Simulation summary

| Crystal | Space group | System | expt. | Functional | Volume [Å³/atom] |
|---|---|---|---|---|---|
| ordered Ga0.5Al0.5As | P3m1 | - | - | PET-OMAD-S+D3(BJ) (machine-learned potential) | 22.1 |
| CsAgF3 | I4/mcm | - | volume = 17.94 Å³/atom (diffraction) | PET-OMat-S (machine-learned potential) | 19.0 |
| delta′-NbN | P6_3/mmc | - | volume = 10.55 Å³/atom (diffraction) | PBEsol | 10.4 |
| AgPb3 | I4/mmm | - | - | PBE | 28.7 |
| zinc-blende ZnSe | F-43m | -2.25% biaxial strain in the (110) plane | unstrained ZnSe (F-43m): volume = 22.55 Å³/atom (diffraction) | PBEsol | 21.8 |
| L12 Fe3Pd | Pm-3m | - | volume = 13.91 Å³/atom (diffraction) | PBE | 12.9 |
| ordered Zr0.5Ti0.5O2 | P-4m2 | - | - | rSCAN | 10.5 |
| W4MoCAs4 | P3m1 | -0.75% biaxial strain in the (11-20) plane | - | r²SCAN | 14.8 |
| ScZnAlO4 | R3m | (0001) plane strained biaxially by -1% | - | rigid-ion Morse (force field) | 10.6 |
| Sc3InN4 | R-3m | at 20 GPa | - | PET-OMAD-S (machine-learned potential) | 10.5 |
| FeAu7 | I4/mmm | uniaxial strain ε = -2% along [110] | - | PET-OMat-S (machine-learned potential) | 17.4 |
| ordered YSc0.5In0.5N2 | C2/m | uniaxial strain ε = -1.2% along [001] | - | PET-MAD-S 1.6+D3(BJ) (machine-learned potential) | 13.1 |